Compound	Space group	Case	Functional	Remark	Result	expt.
Sn₂In₇	P3̄1m	-	DFT-r2SCAN	-	ρ 7.21 g/cm³; cohesive energy 2.53 eV atom⁻¹; total density of states (TDOS) at E_F 0.44 per eV per atom	-
HfSiO4	I41/amd	-	r²SCAN+rVV10	-	average volume per atom 10.7 Å³ per atom	volume 10.73 Å³/atom (diffraction)
InAgSiTe₄	I4̄	temperature: 300	r²SCAN+rVV10	-	lattice thermal conductivity along the most conductive direction at room temperature (BTE, r2SCAN) 2.24 W/m-K; isotopically pure average lattice thermal conductivity at room temperature (r2SCAN, BTE) 1.94 W/m-K; four-phonon contribution to the total scattering rate of heat-carrying phonons at room temperature (BTE, r2SCAN) 16.6 %; Λ_50 at room temperature (phonon BTE, r2SCAN) 59.8 nm; BTE-calculated LTC along the a axis at room temperature using r2SCAN 1.76 W/m-K; b-axis lattice thermal conductivity at room temperature from the Boltzmann transport equation with r2SCAN 1.76 W/m-K	-
SnZnSb₂	I4̄2d	-	r²SCAN+rVV10	-	formation energy from the elements -0.08 eV atom⁻¹	-
CdGeAs2	I-42d	temperature: 300	Boltzmann equation in PET-MAD, on a structure that the potential relaxed and DFT didn't	-	proportion of lattice thermal conductivity due to interband phonon tunnelling at room temperature (Boltzmann transport, machine-learned interatomic potential) 2.00 %; four-phonon scattering fraction for heat-carrying phonons at room temperature (BTE, MLIP) 11.0 %; phonon MFP at 50% of cumulative κ_L at room temperature from the Boltzmann transport equation with an MLIP 267.5 nm; a-axis lattice thermal conductivity at room temperature (BTE, machine-learned potential) 8.24 W/m-K; MLIP-BTE κ_l ∥ b at room temperature 8.24 W/m-K; κ_L,c(300 K) from MLIP + phonon BTE 8.45 W/m-K	thermal conductivity 4.18 W/(m K) (single crystal, in the basal plane), thermal conductivity 4.8 W/(m K) (chalcopyrite, 300 K)
Cr₂Nb₄Si₅	Ibam	-	DFT-r2SCAN	-	formation energy from the elements -0.52 eV atom⁻¹	-
SrP₂	P2₁/c	-	r²SCAN+rVV10	-	average volume per atom 24.1 Å³ per atom	-
Er2Ni2In	P4/mbm	-	DFT-r2SCAN	-	square root of the Fermi-surface average of v_F² 4.52 10⁵ m/s	-
Ag₅Si₂	Cmcm	-	r²SCAN, for the best-conducting or the mean polarisation	above a zero of ε1 at 8.21 eV that is too damped to count	lowest plasmon resonance energy (max-conductivity or avg. polarization) 11.94 eV	-
GeTa₂O₆	C2/c	-	DFT-r2SCAN	-	high-frequency dielectric constant ε_∞ (r2SCAN) 5.38	-
Ga₃CuSr₂	Fmmm	-	DFT-r2SCAN	-	ρ 5.02 g/cm³; energy above the lowest-energy combination of other phases 48 meV/atom; cohesive energy 3.10 eV atom⁻¹; total density of states (TDOS) at E_F 0.40 per eV per atom	-
Cu2ZnSiTe4	I-4	-	DFT-r2SCAN	-	ρ 5.71 g/cm³; energy above the lowest-energy combination of other phases 9 meV/atom; cohesive energy 3.11 eV atom⁻¹	Cu2ZnSiTe4 (stannite, I-42m): density 5.77 g/cm³ (300 K, X-ray)
MnNiO₂F₂	P2/c	-	Boltzmann equation in r²SCAN+U	without scattering by spins	κ_lat anisotropy ratio (max/min) at room temperature from BTE calculations using r2SCAN with a Hubbard U correction 1.45; lattice thermal conductivity along the least conductive direction at room temperature (BTE, r2SCAN+U) 13.32 W/m-K; average lattice thermal conductivity at room temperature from the Boltzmann transport equation with r2SCAN+U 15.50 W/m-K; average lattice thermal conductivity at room temperature for a grain size of 20 nm (r2SCAN+U) 6.07 W/m-K	-
TiNbCu	P4/nmm	-	DFT-r2SCAN	-	incompressibility 148 GPa	-
tetradymite (Bi₂Te₂S)	-	temperature: 600, bands: hse06, doping: 20	Boltzmann transport in two models of scattering (r²SCAN's bands fitted to HSE06's, with spin-orbit coupling)	-	two-signed S(600 K) 0.0 μV/K	-
Nb2S	C2/m	-	r²SCAN, from the Fermi surface	-	direction-averaged plasma frequency 2.63 eV	-
CaRuO3	Pnma	-	Meep, on r²SCAN	-	extinction ratio of the wire-grid polariser at a wavelength of 365 nm 17.7 dB; transmission of the wire grid at 365 nm 67 %	-
BiHSe₂O₆	Cc	-	r²SCAN+D4	-	formation energy from the elements -1.03 eV atom⁻¹	-
CuGeSiP₃	Cm	-	r²SCAN+rVV10	-	average volume per atom 18.3 Å³ per atom	-
GaBa₂GeN	P2₁/m	-	r²SCAN+rVV10	-	formation energy from the elements -0.79 eV atom⁻¹	-
GaInZnSe₄	I4̄	-	r²SCANh	-	average volume per atom 25.6 Å³ per atom	-
Hf3Ti2Al3	R-3m	(01-15) surface	DFT-r2SCAN	-	WF 3.58 eV	-
Al₂Nb₅C₃	R3̄m	-	DFT-r2SCAN	-	ρ_ph(300 K) along the best-conducting direction (r2SCAN, SOC-corrected where applicable) 20.64 micro-ohm cm	-
Hf₄C₃	C2/m	-	r²SCAN, from the Fermi surface	-	direction-averaged plasma frequency 3.51 eV	-